Simulation summary

Compound, Space group, Case, Theory, Result, measured
Ti2CSn MAX phase, P6_3/mmc, -, r2SCAN, a-axis length 3.169 Å; c 13.73 Å; mass density 6.300 g/cc; mean nearest-neighbour distance 2.345 Å, "a = 3.16, c = 13.68 Å, density = 6.36 g/cm³"
trigonal PtNiAl3, P3m1, uniaxial strain ε = -1.6% along [1-100], PBE, a-axis length 4.102 Å; c 5.101 Å; mass density 7.397 g/cc; mean nearest-neighbour distance 2.481 Å; shortest Al nearest-neighbour distance 2.450 Å; largest Al–ligand distance in the first coordination shell 3.105 Å, -
InGaPAs, P3m1, -, PBEsol, a-axis length 4.067 Å; c 6.702 Å; mass density 5.024 g/cc; mean nearest-neighbour distance 2.430 Å, -
rhombohedral Ti2CN, R-3m, uniaxial strain ε = -2.4% along [1-100], PBE, a-axis length 2.982 Å; c 14.97 Å; mass density 5.187 g/cc; mean nearest-neighbour distance 2.117 Å; shortest Ti nearest-neighbour distance 2.115 Å; largest Ti–ligand distance in the first coordination shell 2.154 Å, -
diamond-cubic Ge, Fd-3m, at 8 GPa, PBEsol, a-axis length 5.496 Å; mass density 5.812 g/cc; mean nearest-neighbour distance 2.380 Å; shortest Ge nearest-neighbor distance 2.380 Å, "Ge (diamond, Fd-3m) at ambient pressure: a = 5.658 Å (table headed low temperature), density = 5.32 g/cm³ (298 K)"
pyrargyrite silver orthothioantimonite, R3c, -, PBEsol, a-axis length 10.64 Å; c 9.114 Å; mass density 6.042 g/cc; mean nearest-neighbour distance 2.418 Å, "a = 11.04, c = 8.72 Å (pyrargyrite, proustite type), density = 5.85 g/cm³ (pyrargyrite, pure mineral)"
orthorhombic Fe2Rh3Ge3, Pbam, -, PBE, a-axis length 5.398 Å; cell parameter along the b axis 10.00 Å; c 4.062 Å, -
BaSrLaRuO6, R3, -, PBE, a-axis length 6.107 Å; c 14.47 Å; mass density 5.977 g/cc; mean nearest-neighbour distance 2.153 Å; shortest Ba nearest-neighbour distance 2.698 Å; largest Ba–ligand distance in the first coordination shell 3.103 Å, -
rhombohedral Hf5Al2C3, R-3m, ε_biax = -3.6% in the (0001) plane, PBE, a-axis length 3.166 Å; c 52.09 Å; mass density 10.83 g/cc; mean nearest-neighbour distance 2.379 Å; shortest C nearest-neighbour distance 2.196 Å; largest C–ligand distance in the first coordination shell 2.306 Å, -
1T-PtSe2, P-3m1, -2% uniaxial strain along [0001], PBE+D3(BJ), a-axis length 3.785 Å; c 4.723 Å; mass density 10.00 g/cc; mean nearest-neighbour distance 2.526 Å; shortest Se nearest-neighbour distance 2.526 Å; largest Se–ligand distance in the first coordination shell 2.526 Å, "unstrained PtSe2 (1T, P-3m1): a = 3.728, c = 5.081 Å; unstrained PtSe2 (P-3m1): density = 9.53 g/cm³"
triclinic Tl2Cr2As2O7, P1, -, PBE+U, a-axis length 5.348 Å; cell parameter along the b axis 5.597 Å; c 9.925 Å, -
SnSe (stannous selenide), -, sheet, PBE, a-axis length 4.292 Å; cell parameter along the b axis 4.409 Å; mean nearest-neighbour distance 2.724 Å; thickness between the outermost atoms 2.763 Å; shortest Se nearest-neighbour distance 2.724 Å, -
monoclinic GeSi3C4, Cm, ε_biax = -1% in the (001) plane, PBE, a-axis length 9.788 Å; cell parameter along the b axis 2.834 Å; c 6.694 Å; mass density 3.805 g/cc; mean nearest-neighbour distance 1.796 Å; shortest C nearest-neighbour distance 1.522 Å, -
Ti4O5, I4/m, at 6 GPa, PBE, a-axis length 6.571 Å; c 4.140 Å; mass density 5.043 g/cc; mean nearest-neighbour distance 2.029 Å; shortest Ti nearest-neighbour distance 1.997 Å; largest Ti–ligand distance in the first coordination shell 2.134 Å, "Ti4O5 (tetragonal, I4/m) at ambient pressure: a = 6.632, c = 4.156 Å (phase stable below 720 C, X-ray diffraction)"
tetragonal BaAl2Te4, I422, -, PBEsol, a-axis length 8.464 Å; c 6.642 Å; mass density 4.898 g/cc; mean nearest-neighbour distance 2.767 Å, -
monoclinic ZrPdSe4, P2/m, -, rev-vdW-DF2, a-axis length 5.880 Å; cell parameter along the b axis 3.770 Å; c 6.117 Å; mass density 6.292 g/cc; mean nearest-neighbour distance 2.599 Å; conventional-cell β 92.19 degrees, -
PdCoOS, R3m, -1.2% uniaxial strain along [0001], PBEsol, a-axis length 3.033 Å; c 18.84 Å; mass density 7.084 g/cc; mean nearest-neighbour distance 2.007 Å; shortest O nearest-neighbour distance 1.966 Å; largest O–ligand distance in the first coordination shell 1.999 Å, -
orthorhombic SrCaZr2O6, Imm2, pressure: 5 GPa, LDA, a-axis length 5.663 Å; cell parameter along the b axis 7.905 Å; c 5.661 Å; mass density 5.323 g/cc; mean nearest-neighbour distance 2.111 Å; shortest O nearest-neighbour distance 2.051 Å, -
monoclinic GeSi2, Cm, -, PBEsol, a-axis length 16.99 Å; cell parameter along the b axis 3.903 Å; c 7.801 Å; mass density 3.398 g/cc; mean nearest-neighbour distance 2.375 Å; conventional-cell β 103.2 degrees, -
rhombohedral ScInGa2O6, R3, ε_biax = -0.75% in the (0001) plane, PBEsol, a-axis length 5.147 Å; c 14.10 Å; mass density 6.087 g/cc; mean nearest-neighbour distance 1.969 Å; shortest Sc nearest-neighbour distance 2.035 Å; largest Sc–ligand distance in the first coordination shell 2.187 Å, -
tetragonal Sr2TiSnO6, P4/mmm, pressure: 4 GPa, PBEsol, a-axis length 5.576 Å; c 3.960 Å; mass density 5.904 g/cc; mean nearest-neighbour distance 2.112 Å, -
2H-tungsten(IV) selenide, P6_3/mmc, uniaxial strain ε = +1.6% along [1-100], PBE+D3(BJ), a-axis length 3.315 Å; c 12.74 Å; mass density 9.452 g/cc; mean nearest-neighbour distance 2.534 Å; shortest W nearest-neighbour distance 2.534 Å; largest W–ligand distance in the first coordination shell 2.546 Å, "unstrained WSe2 (2H, P63/mmc): a = 3.282, c = 12.937 Å; unstrained WSe2 (hexagonal, P63/mmc): density = 9 g/cm³"
tetragonal FePdCo2, I4/mmm, ε_biax = -1.2% in the (001) plane, r2SCAN, a-axis length 3.618 Å; c 7.450 Å; mass density 9.542 g/cc; mean nearest-neighbour distance 2.558 Å; shortest Fe nearest-neighbour distance 2.558 Å; largest Fe–ligand distance in the first coordination shell 2.596 Å, -
rhombohedral AgInAsI, R3m, -, LDA, a-axis length 4.312 Å; c 22.19 Å; mass density 5.920 g/cc; mean nearest-neighbour distance 2.584 Å; shortest As nearest-neighbour distance 2.476 Å; largest As–ligand distance in the first coordination shell 2.591 Å, -